CuAu-ordered In0.5Ga0.5P in #115, +2% biaxial strain parallel to (001) by LDA → atomic volume 22 Å³ per atom
ZrSeTe in #6 by PBE+D3(BJ) → atomic volume 27 Å³ per atom
LiMg14BiO16 in #123 by PBEsol → atomic volume 10 Å³ per atom
rock-salt GeSe by PW91 → atomic volume 23 Å³ per atom; vs experimental value: GeSe (Pnma): volume 22.57 Å³/atom (diffraction)